NpY2N4 (Pbam, orthorhombic) by r2SCAN -> hole mass (along b) 4.4 m_e, hole mass (along a) 4.6 m_e
Cu3Pt2Pd4 (C2/m, monoclinic) by r2SCAN -> calculated band gap with spin-orbit coupling 0.00 eV
Rh3VMg2 (Cmmm, orthorhombic) by r2SCAN -> formation energy -0.55 eV per atom
Ga3NiSr2Ge4 (P-4m2, tetragonal) by r2SCAN -> absorption of a small sphere in water (400 to 700 nm) 15 μm²/μm³, absorption of a small sphere in water (700 to 1350 nm) 4.3 μm²/μm³
Fe5Mn2Cr (I4/mmm, tetragonal) by r2SCAN -> absorption of a small sphere in water (400 to 700 nm) 14 μm²/μm³, absorption of a small sphere in water (700 to 1350 nm) 4.6 μm²/μm³
cesium hexabromouranate(IV) (Fm-3m, cubic) by r2SCAN+U -> other spins edge below the valence band top 0.90 eV, other spins edge above the conduction band bottom 1.00 eV
BiLa4SbTe2 (P2/m, monoclinic) by r2SCAN+rVV10 -> bulk modulus 58 GPa
Ga2CuRh4Fe (P4/mmm, tetragonal) by r2SCAN -> log moment slope with log volume 0.43, hydrostatic bulk modulus 217 GPa
Pd3V2 (Cmcm, orthorhombic) by r2SCAN -> net magnetic moment 0.00 μB per atom
Mn5Te8 (C2/m, monoclinic) by r2SCAN+rVV10 -> net magnetic moment 1.47 μB per atom
Cu2CdO4 (I41/a) by r2SCAN + SOC -> r2SCAN gap with the coupling 0.60 eV
Ti3Mn2O8 (C2/m, monoclinic) by r2SCAN+U -> electron mass (along b) 1.6 m_e, electron mass (at 2° from c) 1.7 m_e, electron mass (at 2° from the normal to the bc plane) 18 m_e
BaPtAuBi2 (P21/m) by r2SCAN+rVV10 -> electrons per atom (filled shells, Ba 5p) 6.0, band centre from the Fermi level (filled shells, Ba 5p) -13.85 eV, electrons per atom (filled shells, Pt 5d) 9.2, band centre from the Fermi level (filled shells, Pt 5d) -3.25 eV, electrons per atom (filled shells, Au 5d) 9.8, band centre from the Fermi level (filled shells, Au 5d) -4.49 eV
GaZr3O (Cmcm, orthorhombic) by r2SCAN -> mean Bader basin volume (Zr) 16.8 Å³, mean Bader basin volume (Ga) 23.7 Å³, mean Bader basin volume (O) 10.8 Å³
SnErLi (P6_3mc, hexagonal) by r2SCAN (remark: metallic, and in good metals electrons carry most of the heat) -> bulk over shear modulus 1.24, longitudinal sound speed 4.13 km/s, transverse sound speed 2.57 km/s, mean sound speed 2.84 km/s, Debye temperature 299 K, minimum lattice thermal conductivity 0.65 W/(m K)
C14 Laves phase Ru2Lu by r2SCAN -> net magnetic moment 0.07 μB per atom
C7H6BNO2 (P2_1/c, monoclinic) by r2SCAN+rVV10 shifted to the HSE06 gap -> refractive index at 589 nm (at 24° from a) 1.53, refractive index at 589 nm (along b) 1.88, refractive index at 589 nm (at 25° from c) 2.09
Al4Ag2Sr3 (C2/m, monoclinic) by r2SCAN -> colour CIELAB (L*) 78, colour CIELAB (a*) 4, colour CIELAB (b*) 1, colour CIELAB (C*) 4
Pt4Fe5 (I4/mmm, tetragonal) by r2SCAN -> magnetisation 1.59 T, spin polarisation at Fermi level -55 %
ReNaO2F4 (P-42_1m, tetragonal) by r2SCAN+rVV10 -> mean electron effective mass 19.00 electron masses
Ga2IrTi (Cmcm, orthorhombic) by r2SCAN -> mean Bader charge (Ti) 1.48 e, mean Bader charge (Ir) -1.72 e, mean Bader charge (Ga) 0.12 e
Zn5Ca2Si3 (P4mm, tetragonal) by r2SCAN -> bulk modulus 76 GPa
BeHgTe2 (Pna2_1, orthorhombic) by HSE06 -> calculated least direct gap 1.89 eV, calculated band gap with spin-orbit coupling 1.56 eV, calculated least direct gap with spin-orbit coupling 1.56 eV
3R-copper aluminum oxide by r2SCAN shifted to the HSE06 gap -> refractive index at long wavelengths 2.14, electronic permittivity 4.59, refractive index at 589 nm 2.24, birefringence at long wavelengths 0.281, birefringence at 589 nm 0.367, Abbe number 15 [expt.: electronic permittivity = 3.6 (single crystal, along c, refractive index from interference fringes)]